{"formula": "orthorhombic CaB5O7F3(010) surface", "sg": "Cmc2_1", "xc": "r2SCAN", "surface formation energy [J m⁻²]": 0.37}
{"formula": "NaBaZrSbO6", "sg": "P4/nmm", "xc": "HSEsol", "formation energy per atom [eV per atom]": -2.61}
{"formula": "orthorhombic Li3AlGeSe5", "sg": "Pna2_1", "xc": "the study of doping limits (r2SCAN, against HSE06's band edges)", "VBM-referenced Fermi energy at the hole-doping limit [eV]": 0.72, "EC − EF at the n-type doping limit [eV]": 0.80, "doping limit (lesser of n-type and p-type) [eV]": 0.72}
{"formula": "rhombohedral Hf3C2O2", "sg": "R-3m", "xc": "r2SCAN", "formation energy per atom [eV per atom]": -2.08}
{"formula": "rhombohedral RbSmS2", "sg": "R-3m", "xc": "r2SCAN", "mean atomic volume [A^3/atom]": 28.7, "experiment": "volume 28.34 Å³/atom (293 K, diffraction)"}
{"formula": "orthorhombic ordered PtGe0.5Si0.5(100) surface", "sg": "Pmc2_1", "xc": "RPBE", "H adsorption energy (RPBE) [eV]": -0.51, "RPBE adsorption energy of CO [eV]": -0.75, "DFT-RPBE adsorption energy of atomic hydrogen minus that of CO [eV]": 0.25}
{"formula": "rhombohedral ordered In1.5Al0.5S3", "sg": "R3", "xc": "an optimally tuned hybrid (PBE-based, with a spin-orbit correction)", "theoretical direct–fundamental bandgap difference (optimally tuned hybrid functional) [eV]": 0.18}
{"formula": "monoclinic Ba2Ca(BO3)2", "sg": "C2/m", "xc": "r2SCAN", "density [g/cm3]": 4.72, "E_coh [eV per atom]": 6.34}
{"formula": "BaAu2SnSe4", "sg": "I222", "xc": "r2SCAN", "density [g/cm3]": 6.73, "decomposition energy (negative if stable) [meV/atom]": 17, "E_coh [eV per atom]": 3.61}
{"formula": "monoclinic Pb3Bi24ThTe12Se12S4", "sg": "Cm", "xc": "r2SCAN+rVV10", "formation energy per atom [eV per atom]": -0.40}
{"formula": "orthorhombic TiNi8Zn3", "sg": "Pmma", "xc": "r2SCAN", "remark": "the magnetic order is undecided", "largest local moment [μ_B]": 0.25, "magnetic polarization J [T]": 0.06, "spin polarization ratio at the Fermi energy (absolute value) [%]": 29, "energy gain of the FM state over the most stable alternative spin configuration [meV per magnetic atom]": 0.4}
{"formula": "monoclinic TaSe3", "sg": "P2_1/m", "xc": "r2SCAN+rVV10", "net spin moment [μ_B/atom]": 0.00}
{"formula": "orthorhombic Sc2HfO5", "sg": "Cmc2_1", "xc": "HSE06", "theoretical min. direct gap [eV]": 6.58}
{"formula": "tetragonal K2CeY2Zr2O10", "sg": "I4/mmm", "xc": "HSE06", "theoretical min. direct gap [eV]": 3.81}
{"formula": "NdFeB4", "sg": "Pbam", "xc": "r2SCAN", "formation energy per atom [eV per atom]": -0.45}
{"formula": "WTe3O12", "sg": "P-1", "case": "(001) surface", "xc": "r2SCAN", "surface formation energy [J m⁻²]": 1.25}